Calculated properties

Ir1 Mn1 Si1 [#62] by PET-OMat-S (machine-learned potential) -> ΔE$_f$ -0.5 eV per atom
ordered Si$_{0.75}$Ge$_{0.25}$O$_2$ [#71] by SevenNet-0 (machine-learned potential) -> ΔE$_f$ -2.4 eV per atom
ordered MoS$_{0.25}$Se$_{1.75}$ [#6], neutral interstitial H, supercell size: 24 atoms by GFN1-xTB (tight binding) (remark: doubtful: it relaxed to a cell whose proportions differ from the given one's by over 8%) -> computed largest eigenvalue gap in the neighborhood of the Fermi level 0.611 eV, computed gap between the highest occupied and lowest unoccupied levels 0.000 eV
ordered AlP$_{0.5}$As$_{0.5}$ [#160] by SevenNet-l3i5 (machine-learned potential) -> ΔE$_f$ -0.6 eV per atom
B2 Li2 Na2 O5 [#1] by LDA (remark: doubtful: it includes the strain energy of another functional's geometry) -> formation energy referenced to the C2/c phases of Na$_4$B$_2$O$_5$ and Li$_4$B$_2$O$_5$ 9.848 meV atom⁻¹
Sn2 V1 [#70] by PBE -> cell volume per atom 21 Å³/atom [expt.: volume = 20.24 Å³/atom (diffraction)]
ordered MgS$_{0.25}$Se$_{0.75}$ [#187], (11$\bar{2}$0) face, 4.5 Å thin film by HSE06@PBE -> EA 3.0 eV
Al4 As3 F3 [#8], (010) face, 7.9 Å thin film by LDA (remark: doubtful: it includes the strain energy of another functional's geometry) -> surface energy σ 0.7 J/m2
As2 Se3 [#12], ultrathin sheet, 1L by LDA -> EA 4.7 eV
Co1 Mo2 S4 [#12], (100) face, 5.6 Å thin film by RPBE -> vacuum work function 3.3 eV
monoclinic Li$_2$CO$_3$ by HSE06@PBE -> computed band gap 7.2 eV [expt.: optical gap = 7.5 eV (roughly, between 7.1 and 7.6 eV by the onset's assumed shape, at 295 K, by reflection electron energy loss spectroscopy)]
ordered Sn$_{0.2}$Ge$_{0.8}$Te [#8], (010) face, 8.4 Å thin film by HSEsol -> VBM depth below vacuum 4.8 eV
ordered Sn$_{0.25}$Ge$_{0.75}$Sb [#164] by PBE -> ΔE$_f$ 0.1 eV per atom
Ca1 Cl1 F1 [#194], (11$\bar{2}$0) face, 7.9 Å thin film by PBE+D3(BJ) -> EA 1.2 eV
Ag3 As1 [#185], neutral Ag vacancy (site 3 of 4), in the silver-rich limit, using a cell of 24 atoms by r2SCAN (remark: doubtful: it includes the strain energy of another functional's geometry) -> formation enthalpy -0.2 eV
ordered NiAs$_{0.5}$Sb$_{0.5}$ [#187], (11$\bar{2}$0) face, 5.6 Å thin film by PBEsol -> average nearest-neighbor distance 2.392 Å, extent of the slab's atomic coordinates along the surface normal 4.089 Å, min. internuclear distance 2.330 Å